* K2Sr2NCl3 in R-3m: HSE06 theoretical band gap 2.47 eV
* BaGaSiH in P6_3/mmc: HSE06 theoretical band gap 0.45 eV
* perovskite HgTiO3 in R-3c: HSE06 theoretical band gap 2.86 eV
* Cs2CaMgF6 in Fm-3m: HSE06 theoretical band gap 9.38 eV
* Na6SbSI in F-43m: r2SCAN+rVV10 theoretical band gap 0.00 eV
* Cu2HgI4 in I-42m: HSE06 theoretical band gap 1.63 eV
* ZrCu2Si2 in I4/mmm: r²SCAN theoretical band gap 0.00 eV
* NaCaHoH6 in P-6: HSE06 (remark: 4f levels left out) theoretical band gap 4.24 eV
* Li2BeS2 in Ibam: HSE06 theoretical band gap 5.03 eV
* AgAlSi2S6 in P4_2/m: GGA-PBE theoretical band gap 2.73 eV
* NiCrO4 in Cmcm: r2SCAN+U theoretical band gap 2.20 eV
* Na3BiO3 in I-43m: DD-r2SCANH with spin-orbit coupling theoretical band gap 5.16 eV
* chalcopyrite MgSiAs2 in I-42d: an optimally tuned hybrid with spin-orbit coupling theoretical band gap 1.97 eV; vs expt.: band gap = 1.83 eV
* MoO3 in Ama2: r2SCAN+rVV10 theoretical band gap 1.84 eV; vs expt.: MoO3 (Pnma): band gap = 2.9 eV (direct)
* K2LiBO3 in C2: HSE06 theoretical band gap 5.53 eV
* CaMoO3(SeO3) in P21: HSE06 theoretical band gap 4.91 eV
* KNaB2O4 in Pmn2_1: DD-r2SCANH theoretical band gap 8.48 eV
* RbNaPdH2 in Cmcm: HSE06 theoretical band gap 0.55 eV
* Ba2Bi2O2Se3 in C2/m: HSE06 theoretical band gap 1.88 eV
* Cd3AsI3 in Cm, permittivity: PBEsol: an optimally tuned hybrid with spin-orbit coupling and PBEsol's permittivity theoretical band gap 2.45 eV
* Mn2SiO6 in P4_2/mnm: HSE06 theoretical band gap 2.13 eV
* SbIF8 in P-1: r2SCAN+rVV10 theoretical band gap 2.83 eV
* WMn3B4 in Cm: GGA-PBE theoretical band gap 0.00 eV
* MgCN2 in R-3m: DD-r2SCANH theoretical band gap 6.72 eV
* double perovskite K2LiScF6: r2SCAN+rVV10 theoretical band gap 7.69 eV
* Th2MgC2Cl2 in R-3m: HSE06 theoretical band gap 1.80 eV
* VFeSb in F-43m: HSE06 theoretical band gap 0.00 eV
* TiO(OH) in R3m: r²SCAN theoretical band gap 0.00 eV
* NaBeAsO4 in I-4: HSE06 theoretical band gap 6.48 eV
* K2Pb2Se3 in I213: HSE06 theoretical band gap 1.63 eV
* PdPtBr4 in P2/c: HSE06+D3 theoretical band gap 1.53 eV
* Ba4Pt2Sn in I-42d: HSE06 theoretical band gap 0.40 eV